Calculated properties

Task: estimate the r2SCAN+rVV10 result for Li$_{5}$Mg [Amm2, orthorhombic].
Answer: volume 21 Å³ per atom

Q: What does r2SCAN+rVV10 give for YScO$_{2}$ [R$\bar{3}$m, rhombohedral]?
A: The volume is 17 Å³ per atom.

Measurements on MgSn(BO3)2 (R-3) find a volume of 9.55 Å³/atom (diffraction).
Task: estimate the r2SCAN result for dolomite-type MgSn(BO$_{3}$)$_{2}$.
Answer: volume 10 Å³ per atom

Q: What does HSE06 give for SrCaO$_{2}$ [R$\bar{3}$m, rhombohedral]?
A: The volume is 15 Å³ per atom.

Task: estimate the r2SCAN result for MgRu$_{2}$O$_{6}$ [P4$_{2}$/mnm, tetragonal].
Answer: volume 11 Å³ per atom

Q: What does r2SCAN+rVV10 give for Sc$_{6}$Ru$_{7}$Al$_{16}$ [Fm$\bar{3}$m, cubic]?
A: The volume is 16 Å³ per atom.

Q: What does PBEsol give for BiAlTeO6 [P312]?
A: The volume is 12 Å³ per atom.

Task: estimate the r2SCAN result for RhH [Fm-3m] (no spin).
Answer: volume 8 Å³ per atom

Task: estimate the r2SCAN+rVV10 result for K$_{2}$CdTe$_{2}$ [Ibam, orthorhombic].
Answer: volume 37 Å³ per atom

Q: What does r2SCAN give for Cu$_{5}$Au$_{5}$Al$_{2}$ [C2/m, monoclinic]?
A: The volume is 15 Å³ per atom.

In experiments on CdCN2 (R-3m), the volume is 13.10 Å³/atom (diffraction).
Q: What does r2SCAN+rVV10 give for CdCN$_{2}$ [I$\bar{4}$2d, tetragonal]?
A: The volume is 16 Å³ per atom.

Q: What does r2SCAN give for La$_{4}$Ni$_{3}$RuSi$_{4}$ [P$\bar{4}$m2, tetragonal]?
A: The volume is 21 Å³ per atom.

Task: estimate the r2SCAN result for LuCo3CuB [P6/mmm].
Answer: volume 12 Å³ per atom

In the lab, CdTe (F-43m) shows a volume of 34.01 Å³/atom (diffraction).
Q: What does HSE06 give for zinc-blende CdTe [F-43m]?
A: The volume is 36 Å³ per atom.

Task: estimate the HSE06 result for Ag$_{3}$SbSe$_{4}$ [Pmn2$_{1}$, orthorhombic].
Answer: volume 28 Å³ per atom

Task: estimate the r2SCAN result for Ba3MgSi2O8 [P-3].
Answer: volume 14 Å³ per atom

Q: What does r2SCAN give for BaGa2GeS6 [P1]?
A: The volume is 24 Å³ per atom.

Task: estimate the r2SCAN result for HfTi [Cmcm].
Answer: volume 20 Å³ per atom

Q: What does r2SCAN+rVV10 give for Na$_{2}$ZnSnO$_{4}$ [P2/m, monoclinic]?
A: The volume is 11 Å³ per atom.

Q: What does PBEsol give for Zr4CuO2 [Cmcm]?
A: The volume is 15 Å³ per atom.

Q: What does r2SCAN give for Sr$_{9}$Ca$_{17}$CdO$_{27}$ [R3m, rhombohedral]?
A: The volume is 15 Å³ per atom.

Task: estimate the r2SCAN result for Ni$_{4}$Al [I4/m, tetragonal].
Answer: volume 11 Å³ per atom

Task: estimate the HSE06 result for Sr$_{6}$ScGa(BO$_{3}$)$_{6}$ [R$\bar{3}$, rhombohedral].
Answer: volume 12 Å³ per atom

Q: What does r2SCAN give for Pr7CrNb8O32 [C2]?
A: The volume is 13 Å³ per atom.